DFT results

* Hf2CSe MAX phase: r2SCAN spin polarisation of the current, negative for the minority spin 0.00 %, lowest plasma frequency of any direction 2.65 eV, highest plasma frequency of any direction 3.46 eV, resistivity times mean free path 33.1 10⁻¹⁶ Ω m², resistivity times mean free path, along the best axis 27.6 10⁻¹⁶ Ω m², resistivity times mean free path, along the worst axis 55.3 10⁻¹⁶ Ω m²
* CsMnCrF7 in C2, temperature: 300: Boltzmann equation in r²SCAN+U (remark: without scattering by spins) mean lattice thermal conductivity at 300 K by the Boltzmann equation in r2SCAN+U 1.50 W/(m K), lattice thermal conductivity in r2SCAN+U at 300 K in the worst direction 0.74 W/(m K), ratio of the lattice thermal conductivity in r2SCAN+U at 300 K in the best direction to that in the worst 2.6
* Cs2PbGe in I41/a: r2SCAN magnetic moment 0.0 μB per atom
* (NO)(PF6) in I213: r²SCAN+rVV10 energy above competing phases -38 meV/atom
* InSi2P in P21: r²SCAN+rVV10 (remark: without LO-TO splitting) highest zone-center phonon 488 cm⁻¹
* pyrostilpnite (Ag3SbS3): r²SCAN+rVV10 calculated band gap 1.6 eV; vs experiment: Ag3SbS3 (pyrargyrite, R3c): band gap 1.84 eV (powder, diffuse reflectance spectroscopy)
* K2ZnGeS4 in C2/c, (001)-oriented surface: r2SCAN surface energy 0.1 J/m²
* Nb9PbTe in I4mm: a learned potential, on a structure that the potential relaxed and DFT didn't volume by a learned potential, on a structure that it relaxed and DFT didn't 19.70 Å³ per atom, formation energy by a learned potential, on a structure that it relaxed and DFT didn't -0.046 eV per atom, energy above rivals by a learned potential, on a structure that it relaxed and DFT didn't 56 meV per atom
* LaBO3 in Pmma: r2SCAN formation energy -3.3 eV per atom
* AlReO4 in C2/m: r2SCAN bulk modulus 264 GPa
* (NF3)(CF4) in P21/c: HSE06+D3 formation energy -1.3 eV per atom
* Ti2MoC2O in P63/mmc: PBEsol shear modulus 162 GPa, Young's modulus 408 GPa
* Hg3Pb2 in I-43d: a learned potential, on a structure that the potential relaxed and DFT didn't volume by a learned potential, on a structure that it relaxed and DFT didn't 28.16 Å³ per atom, formation energy by a learned potential, on a structure that it relaxed and DFT didn't 0.149 eV per atom, energy above rivals by a learned potential, on a structure that it relaxed and DFT didn't 149 meV per atom
* Ru8Al4Ge3Si6 in C2/c: r2SCAN formation energy -0.6 eV per atom
* zircon-type CaCrO4: r²SCAN+U formation energy -2.5 eV per atom; vs experiment: formation enthalpy -1379 kJ/mol (tetragonal)
* CaSc4O6 in Cmcm: r2SCAN bulk modulus 162 GPa